GGA-PBEsol gives rhombohedral Fe2Co5 in R-3m (same cell size and shape as Ru2Co5) a magnetic moment of 1.92 Bohr magnetons per atom. LDA (VWN) predicts that hexagonal copper(I) ferrite (CuFeO2) in P63/mmc (up-up-down-down spin configuration) has a magnetic moment of 0.00 Bohr magnetons per atom. In experiments on CuFeO2 (delafossite, rhombohedral, R-3m), the saturation moment per atom is 1.25 μB (powder, in a saturating field, 8 K, pulsed-field magnetization). HSE gives cubic Mn7Ru in Im-3m a magnetic moment of 3.73 Bohr magnetons per atom. GGA-PBEsol gives orthorhombic IrNiPd4 in Amm2 ((001) biaxial strain, ε = -0.75%) a magnetic moment of 0.33 Bohr magnetons per atom. DFT-LDA gives NiPd2Co in I4/mmm a magnetic moment of 0.78 Bohr magnetons per atom. HSE predicts that tetragonal MnSnGe in I4mm has a magnetic moment of 1.14 Bohr magnetons per atom. GGA-PBEsol predicts that Ru3Rh2Co7 in P3m1 (remark: doubtful: two programs disagree under PBEsol) has a magnetic moment of 0.95 Bohr magnetons per atom. r²SCAN predicts that tetragonal UFeGa5 in P4/mmm (under uniaxial strain of +3% in the [110] direction) (remark: doubtful: the run may have ended in a false, metastable or unconverged electronic or spin state) has a magnetic moment of 0.16 Bohr magnetons per atom. optB88-vdW predicts that cubic Ca2NiO4 in Fd-3m (same cell size and shape as Sr2NiO4) has a magnetic moment of 0.57 Bohr magnetons per atom. HSEsol predicts that hexagonal Cr3GaC2 in P63/mmc (under uniaxial strain of +0.5% in the [11-20] direction) has a magnetic moment of 1.03 Bohr magnetons per atom. r²SCAN gives ScNi2TaO6 in R3 a magnetic moment of 0.00 Bohr magnetons per atom. TASK predicts that hexagonal CuMnS2 in P63/mmc has a magnetic moment of 1.00 Bohr magnetons per atom. HSEsol gives tetragonal Sc2Ni9Ga in P4/mmm (+2.4% biaxial (001) strain at constant perpendicular cell length) (remark: doubtful: the cells may be in different spin or electronic states, so their differences needn't come from the stated change) a magnetic moment of 0.25 Bohr magnetons per atom. HISS gives trigonal Mo3Co4Sn2 in P-3m1 (sheared by +1.12% between the [1-100] and [0001] axes) a magnetic moment of 0.86 Bohr magnetons per atom. r2SCAN+rVV10 predicts that VTe2 in P63mc (at 1 GPa) (remark: doubtful) has a magnetic moment of 0.43 Bohr magnetons per atom. WC gives hexagonal GdZnSi in P-6m2 a magnetic moment of 2.41 Bohr magnetons per atom. DFT-LDA gives full-Heusler ZrCo2Ga in Fm-3m (remark: doubtful: the smearing may have much effect on the result) a magnetic moment of 0.09 Bohr magnetons per atom. GGA-PBEsol gives tetragonal AgNi2VS4 in P-42m a magnetic moment of 0.20 Bohr magnetons per atom. OFR2 gives tetragonal HfFeBC in P4/nmm ((001) biaxial strain, ε = +3%) (remark: not the ground state) a magnetic moment of 0.30 Bohr magnetons per atom. DFT-LDA gives cubic MnAuCoGe in F-43m a magnetic moment of 1.07 Bohr magnetons per atom. GGA-PBEsol gives monoclinic Ce2Ru2Al2C in C2/m a magnetic moment of 0.13 Bohr magnetons per atom. HSE gives tetragonal Fe2NiZnN in P4/mmm a magnetic moment of 1.07 Bohr magnetons per atom. rVV10 predicts that trigonal TiMoReS6 in P3m1 (same cell size and shape as TiMoReSe6) (remark: doubtful) has a magnetic moment of 0.01 Bohr magnetons per atom. HSE predicts that triclinic Zr2CrWTa4C8 in P-1 ((001) biaxial strain, ε = -3%) has a magnetic moment of 0.14 Bohr magnetons per atom. r²SCAN predicts that orthorhombic BaFe3O4 in Cmmm (remark: doubtful) has a magnetic moment of 1.32 Bohr magnetons per atom. PBEsol+SOC gives trigonal NdAlSi2 in P-3m1 a magnetic moment of 0.84 Bohr magnetons per atom. HSE predicts that orthorhombic FeCoPtAu5 in Pmm2 has a magnetic moment of 0.73 Bohr magnetons per atom. GGA-PBEsol predicts that Ti3Ag3Au in Amm2 has a magnetic moment of 0.06 Bohr magnetons per atom. rev-vdW-DF2 predicts that trigonal NiTe2O6F2 in P-3 (same cell size and shape as PtTe2O6F2) has a magnetic moment of 0.18 Bohr magnetons per atom. AM05 predicts that orthorhombic KLa2MnO5 in Immm (parallel spins) has a magnetic moment of 0.44 Bohr magnetons per atom. GGA-PBEsol gives tetragonal Ni8Al in I4/mmm (same cell size and shape as Cr8Al) a magnetic moment of 0.18 Bohr magnetons per atom. PBEsol+U+SOC gives cubic ErOH in F-43m a magnetic moment of 0.95 Bohr magnetons per atom.